DFT results

1. (001) O5SiW surface in P4/n, #85: r²SCAN+rVV10 ionization potential 8.9 eV
2. BNNi in P-3m1, #164: r2SCAN enthalpy of formation -0.7 eV/atom
3. uranyl molybdate in P-1, #2: r²SCAN+rVV10 enthalpy of formation -2.6 eV/atom [experimental value: UMoO6 (P21/c): formation enthalpy -1972 kJ/mol (give or take 0.017, at 298 K, by scanning calorimetry of its decomposition)]
4. LiPb2Se6 (lithium lead selenide) in I4/mcm, #140, (001) facet: r²SCAN+rVV10 workfunction 4.4 eV